Simulation summary

crystal, space group, case, theory, V/N [A^3/atom], observed
TaNi3, "Pmmn, orthorhombic", +1.5% uniaxial strain parallel to [001], SevenNet-0 (machine-learned potential), 12.4, unstrained TaNi3 (Pmmn): volume = 12.22 Å³/atom (diffraction)